crystal, symmetry, method, E_form [eV per atom], experiment
NaAgPuCl₅, C2/c, r2SCAN+U, -1.85, -
K₂TlInBr₆, R3, r2SCAN+rVV10, -1.37, -
(H₃O)₂SO₄·6H₂O, Cc, r2SCAN+rVV10, -1.12, -
SrLaPd₄Ge₄, P4/mmm, DFT (r2SCAN), -0.80, -
Sc₂AlGe₂, C2/m, DFT (r2SCAN), -0.68, -
Fr2RbFeF6, Fm-3m, r2SCAN+U, -2.92, -
PaNI, R-3m, r2SCAN+rVV10, -1.76, -
Ag₂OsBr₆, R-3, r2SCAN+rVV10, -0.31, -
Cu3Zn(OH)6Cl2, P-3m1, r2SCAN+U+rVV10, -1.08, -
ZrAu₅Zn₄, P4/mmm, DFT (r2SCAN), -0.32, -
Pd6Pt2Sn, C2/m, DFT (r2SCAN), -0.23, -
MnNiSi₂, Cm, DFT (r2SCAN), -0.31, -
MgPd9Sn2, P4/mmm, DFT (r2SCAN), -0.48, -
VPd₆In, P4/mmm, DFT (r2SCAN), -0.40, -
BaTaS₃, Pm-3m, DFT (r2SCAN), -1.69, -
Ce₂BiSbTe₂, P-4m2, r2SCAN+rVV10, -1.35, -
Li(O₂)₄, R-3m, r2SCAN+rVV10, -0.36, -
Cu2GaSe2S, Cc, DFT (r2SCAN), -0.50, -
AcRhSnO₆, P-31c, DFT (r2SCAN), -1.94, -
LaAuTe₂, Pbcm, r2SCAN+rVV10, -1.21, -
Cr₂Pd₈Si, Immm, DFT (r2SCAN), -0.26, -
BaMg₁₀Ag₂, Fmmm, DFT (r2SCAN), -0.09, -
RbAc2CoO5, P4/mbm, r2SCAN+U, -2.65, -
C₁₀H₁₅NO₂, P-1, r2SCAN+rVV10, -0.13, -
Sc₃Ru₃GeAs₂, P-62m, DFT (r2SCAN), -1.05, -
CaY2InN, P4/mmm, DFT (r2SCAN), -1.11, -
CaHfRuO₆, P-31c, DFT (r2SCAN), -2.37, -
Sr₅Ca₂, C2/m, DFT (r2SCAN), 0.02, -
CsICl₂, R-3m, r2SCAN+rVV10, -1.39, "formation enthalpy = -511 kJ/mol (powder, reaction calorimetry with aqueous silver nitrate)"
La₄AgIn, P4/mmm, DFT (r2SCAN), -0.30, -
NbIrSi, P2₁/m, DFT (r2SCAN), -0.88, -
Cs3RbV2O7, C2/m, DFT (r2SCAN), -2.48, -